Simulation summary

DD-r2SCANH predicts that Ag1 As1 F6 Rb2 (Fm-3m) has a calculated band gap of 5.61 eV.
r2SCAN-L gives Al1 Pt1 Ti1 (P6$_{3}$/mmc) (-1.2% axial strain in the [11-20] direction) a calculated band gap of 0.00 eV.
MS1 predicts that ordered In$_{0.5}$Ga$_{0.5}$S (Cm) has a calculated band gap of 1.75 eV.
HSE06 hybrid DFT predicts that Cs1 O4 Rb2 Re1 (I-4) (+2.4% biaxial strain parallel to (001), zero out-of-plane strain) has a calculated band gap of 3.21 eV.
HSE06 hybrid DFT predicts that aluminium oxide (Cmc2$_{1}$) (biaxially strained by +2% in the (001) plane) has a calculated band gap of 5.83 eV. In the lab, unstrained Al2O3 (α (corundum), R-3c) shows a band gap of 9.0 eV (approximate value).
PBEsol+DMFT gives Ag1 Mn1 O2 (P2/c) (constrained to the NaMnO$_{2}$ lattice) a calculated band gap of 1.47 eV. Experiment gives unstrained Ag1 Mn1 O2 (C2/m) a band gap of 1.43 eV (powder, indirect optical transition).
HSE06 hybrid DFT predicts that chalcopyrite magnesium silicon arsenide (I-42d) has a calculated band gap of 1.84 eV. Measurements on MgSiAs2 (I-42d) find a band gap of 1.83 eV.
r2SCAN meta-GGA gives Y2MoAl3 (R-3m) (on the lattice of Sc2MoAl3) a calculated band gap of 0.00 eV.
GGA-PBEsol gives As2 Cu3 O8 (P-1) (remark: not the ground state) a calculated band gap of 0.00 eV.
DD-PBE0 predicts that Mg5S3Se2 (Cm) (-1.2% biaxial strain in the (001) plane) has a calculated band gap of 4.53 eV.
r2SCAN50 gives LiTaIrIn (F-43m) (on the lattice of LiTaIrAl) a calculated band gap of 3.78 eV.
DD-RSH-CAM predicts that Be2 Mg1 S2 Se2 Zn1 (P2) has a calculated band gap of 4.17 eV.
optB88-vdW predicts that Ag1 Au1 Br3 Cl2 Cs3 (I4mm) has a calculated band gap of 1.21 eV.
HISS gives β-zirconium(IV) molybdate (+2% [100] uniaxial strain, lateral dimensions fixed) a calculated band gap of 4.99 eV.
HSE06 hybrid DFT gives Cd4 Ge1 O8 Sn1 (C2/m) (biaxially strained by +1.5% in the (010) plane) a calculated band gap of 1.83 eV.
HSE06 hybrid DFT gives polar orthorhombic hafnium dioxide (Pca2$_{1}$) a calculated band gap of 6.08 eV. As measured, HfO2 (monoclinic, P21/c) has a band gap of 5.8 eV.
HSE06 hybrid DFT gives Cd5 S3 Se1 Te2 Zn1 (Cm) a calculated band gap of 1.35 eV.
LAK predicts that Ta$_{2}$AlC MAX phase (P6$_{3}$/mmc) (biaxially strained by -2% in the (11-20) plane) has a calculated band gap of 0.00 eV. In experiments on unstrained Ta2AlC (211 MAX phase, P63/mmc), the band gap is 0 eV (a metal, no gap).
N12-SX gives Mg2 Rh1 (I4/mcm) a calculated band gap of 0.00 eV.
DD-r2SCANH predicts that Mg2H2O3 (P-3m1) (-2% uniaxial strain along [11-20]) has a calculated band gap of 8.13 eV.
GLLB-SC gives Pb1 S2 Sr1 (R-3m) a calculated band gap of 3.29 eV.
r2SCAN meta-GGA gives Zn2Si (Fm-3m) (-1% biaxial strain in the (001) plane) a calculated band gap of 0.00 eV.
r2SCAN+D3(BJ)-ATM gives Ac1 B1 Li2 S4 (I-42m) a calculated band gap of 2.27 eV.
r2SCAN meta-GGA gives B6 Hf2 Zr1 (P6/mmm) a calculated band gap of 0.00 eV.